We ran PBE0 on a neutral sulfur vacancy (V_S) in cobalt antimony sulfide in P213 (24-atom host supercell) and found that its computed largest gap near E_F is 1.537 eV and its computed electronic gap between occupied and empty levels is 1.537 eV. In the lab, undoped CoSbS (Pbca) shows a band gap of 0.62 eV (single crystal, 10 K, absorption edge in optical conductivity).